Q: What does DD-r2SCANH with spin-orbit coupling give for Cl4Na2Sr (Cmcm)?
A: The calculated E_gap is 8.47 eV.

Task: estimate the DD-RSH-CAM with spin-orbit coupling result for As3Be2PSn2 (C2).
Answer: calculated E_gap 1.28 eV

Task: estimate the HSE06 result for CdSnAsP (I212121).
Answer: calculated E_gap 0.75 eV

Task: estimate the HSE06 result for B2CaGeO6 (R-3).
Answer: calculated E_gap 6.70 eV

Q: What does HSE06 give for In2MoO6 (P321)?
A: The calculated E_gap is 3.39 eV.

Q: What does r2SCAN0 give for Ba2Ge3O8 (P2_1/c)?
A: The calculated E_gap is 6.24 eV.

Task: estimate the r2SCAN+rVV10 result for NdScBr3 (C2/m) (remark: 4f levels left out).
Answer: calculated E_gap 0.59 eV

Task: estimate the r²SCAN result for Ni3Sn (P6_3/mmc).
Answer: calculated E_gap 0.00 eV
When it is measured, the band gap is 0 eV (metallic, no gap).

Q: What does r2SCAN+rVV10 give for In3O6Sc (R3)?
A: The calculated E_gap is 2.78 eV.

Q: What does HSE06 give for CuIn2PS2 (I-4m2)?
A: The calculated E_gap is 0.98 eV.

Q: What does r²SCAN give for Ag5Ba2LaS6 (C2/m)?
A: The calculated E_gap is 1.70 eV.

Task: estimate the HSE06+D3 result for Cl2Dy2Ge (R-3m) (remark: 4f levels left out).
Answer: calculated E_gap 0.34 eV

Q: What does HSE06 give for Ca2LaNSn (P4/mmm)?
A: The calculated E_gap is 0.00 eV.

Q: What does HSE06+D3 give for Ba3I2O5Sc2 (I4/mmm)?
A: The calculated E_gap is 4.72 eV.

Task: estimate the DD-r2SCANH with spin-orbit coupling result for Be2CuGaSe4 (I-42m).
Answer: calculated E_gap 2.87 eV

Q: What does HSE06 give for BaO8V3 (P2_1/m)?
A: The calculated E_gap is 2.98 eV.

Q: What does G0W0 with spin-orbit coupling give for O8Sr2Ti3 (C2/m)?
A: The calculated E_gap is 3.67 eV.

Task: estimate the r2SCAN+U result for Al2CrLi3O6 (C2/m).
Answer: calculated E_gap 4.13 eV

Task: estimate the G0W0 with spin-orbit coupling result for La2O5Zn2 (Pnma).
Answer: calculated E_gap 3.83 eV

Task: estimate the HSE06+D3 result for tungsten(VI) nitride chloride (P-1).
Answer: calculated E_gap 2.97 eV

Task: estimate the HSE06 result for scandium monosilicate (P2_1/c).
Answer: calculated E_gap 5.98 eV

Task: estimate the HSE06 result for C-type gadolinium sesquioxide.
Answer: calculated E_gap 5.15 eV
As measured, Gd2O3 (Ia-3) has a band gap of 5.5 eV.

Task: estimate the HSE06 result for MgO4Sc2 (Fd-3m).
Answer: calculated E_gap 5.73 eV

Task: estimate the HSE06 result for Ca6GeO8 (Fm-3m).
Answer: calculated E_gap 4.37 eV

Task: estimate the HSE06 result for Ag2GeMgS4 (I-4).
Answer: calculated E_gap 2.45 eV

Q: What does r2SCAN+U give for Mg6O8V (Fm-3m)?
A: The calculated E_gap is 1.11 eV.

Task: estimate the HSE06 result for Cd3SeTe2 (Cc).
Answer: calculated E_gap 1.47 eV

Task: estimate the HSE06 result for In2O7Ti2 (C2/m).
Answer: calculated E_gap 4.88 eV

Task: estimate the an optimally tuned hybrid with spin-orbit coupling result for chalcopyrite magnesium silicon arsenide (I-42d).
Answer: calculated E_gap 1.98 eV
As measured, it has a band gap of 1.83 eV.

Task: estimate the HSE06 result for Cu3S3Tm (R-3) (remark: 4f levels left out).
Answer: calculated E_gap 2.52 eV

Q: What does HSE06 give for lead orthogermanate (P4_2/mbc)?
A: The calculated E_gap is 2.94 eV.

Task: estimate the HSE06 result for AgGaHg2Te4 (I-42m).
Answer: calculated E_gap 0.60 eV